Simulation summary

NaPtInPb (F-43m) by PET-OMat-S (machine-learned potential) (remark: without LO-TO splitting) -> highest Γ-point phonon frequency 200 cm^-1
Ta2NbC3 (P-6m2), -3% uniaxial strain along [0001] by r²SCAN+rVV10 -> DOS within ~0.4 eV of E_F 0.386 states/eV per atom
alpha-Ge by GFN1-xTB (tight binding) -> modulus of rigidity (Hill average) 33.81 GPa, Hill Young's modulus E_H 87.26 GPa, elastic modulus C11 105.1 GPa, elastic modulus C12 51.61 GPa, elastic modulus C44 39.55 GPa, ν (Hill average) 0.291 [experimental value: shear modulus 52 GPa (300 K, sqrt(C44(C11-C12)/2) from single-crystal constants), Young's modulus 130 GPa, C11 124 GPa (diamond, 298 K, ultrasound), C12 48.2 GPa (single crystal), C44 67 GPa (cubic, single crystal, 298 K, adiabatic), Poisson's ratio 0.28]
zinc-blende PbTe by HSE06 -> computed electronic band gap 1.03 eV [experimental value: PbTe (Fm-3m): band gap 0.31 eV (direct)]
PdNiGaAl (P4mm) by PBE -> DOS within ~0.2 eV of E_F 0.364 states/eV per atom, average v_F 8.041 10⁵ m/s
ordered Nb0.25Ta0.75Co2 (P3m1) by MACE-MPA-0 (machine-learned potential) -> formation energy -0.21 eV per atom
La3Au4 (R-3) by SevenNet-0 (machine-learned potential) -> lowest zone-centre optic mode frequency (negative when imaginary) 34.76 cm^-1
CrB-type YGe (Cmcm) by PBEsol (remark: doubtful) -> average v_F 4.656 10⁵ m/s
YLiOS (P3m1) by LDA -> computed electronic band gap 1.99 eV
Sr2CeSnO6 (P4/mmm), external pressure of 3 GPa by PET-OMat-S+D3(BJ) (machine-learned potential) -> cell volume per atom 15.0 Å³/atom
epsilon-Ti2N by PBE -> DOS within ~0.2 eV of E_F 0.476 states/eV per atom
SnSi2Ge3 (I-4m2), +2% biaxial strain parallel to (001) by PET-OMat-S (machine-learned potential) (remark: without LO-TO splitting) -> highest Γ-point phonon frequency 359 cm^-1
Hf3TaSi8 (C222) by r²SCAN -> formation energy -0.47 eV per atom
Hf3VC2N2 (R3m) by r²SCAN -> a 3.192 Å, unit cell dimension c 30.57 Å, mass density 11.79 g/cc, ⟨d_NN⟩ 2.197 Å
InScZnO4 (R3m) by MACE-MPA-0+D3(BJ) (machine-learned potential) -> modulus of rigidity (Hill average) 49.05 GPa, Hill Young's modulus E_H 131.7 GPa, elastic modulus C11 225.1 GPa, elastic modulus C12 138.8 GPa, elastic modulus C13 83.67 GPa, elastic modulus C33 201.8 GPa
TiRh (P4/mmm), +1.2% biaxial strain in the (001) plane by PW91 -> cell volume per atom 15.1 Å³/atom [experimental value: unstrained TiRh (P4/mmm): volume 14.95 Å³/atom (diffraction)]
ScHO2 (Cmc21), external pressure of 2 GPa by r²SCAN+D3(BJ) -> computed minimum direct band gap 4.999 eV
NiAg3 (Pm-3m) by PBE -> cell volume per atom 16.0 Å³/atom
PbFCl-type BaFBr by PBE -> ε(0) 10.2
21R-SiC (R3m), +1.6% biaxial strain in the (0001) plane by GFN1-xTB (tight binding) -> CBM effective mass 0.58 m0 [experimental value: unstrained SiC (phase not stated): electron mass 0.6 m_e (mean value)]
Zn6SSe3Te2 (P3m1), at 1.5 GPa by PBE -> CBM effective mass 0.09 m0
zinc-blende Si0.5Ge0.5 by PBEsol+D3(BJ) (remark: without LO-TO splitting) -> highest Γ-point phonon frequency 416 cm^-1 [experimental value: Si0.5Ge0.5 (diamond-type random alloy, Fd-3m): highest zone-centre phonon 490 cm⁻¹ (film, 300 K, Raman scattering)]
ZrTaC2 (R-3m), -1% uniaxial strain parallel to [0001] by PBE -> DOS within ~0.2 eV of E_F 0.275 states/eV per atom, average v_F 7.379 10⁵ m/s
Y3Sc4InN8 (Pmmm) by r²SCAN+D3(BJ) -> cell volume per atom 12.7 Å³/atom